We ran DFT-PBEsol on Ag2Bi in R-3m, #166 and found that its N(E) within ~0.2 eV of EF is 0.311 states/eV per atom, its mean carrier speed at the Fermi energy is 10.73 10⁵ m/s, its orientationally averaged unscreened plasma frequency is 7.301 eV, its in-plane Drude plasma frequency is 7.583 eV, its c-axis Drude plasma frequency is 6.699 eV and its orientation-averaged ρλ product is 11.47 10⁻¹⁶ Ω m².

Experiment gives GaNaO2 (β-NaFeO2 type, Pna21) a density of 3.91 g/cm³. We ran DFT (LDA) on GaNaO2 in P3m1, #156 and found that its density is 4.090 g/cm³, its mean nearest-neighbour (NN) spacing is 1.876 Å, its unit-cell parameter a is 3.170 Å, its length of lattice vector c is 5.817 Å and its average of the 4 shortest interatomic distances from the Na site is 2.160 Å.

In experiments on unstrained Mn2V2O7 (beta, monoclinic thortveitite-like, C2/m), the band gap is 1.75 eV (powder, UV-vis diffuse reflectance). We ran B3LYP on beta-Mn2V2O7 in C2/m (+3% biaxial strain in the (100) plane) and found that its calculated band-gap energy is 1.76 eV.

When Ag3As in P63/mmc is calculated with DFT-PBEsol, the enthalpy of formation is 0.13 eV/atom.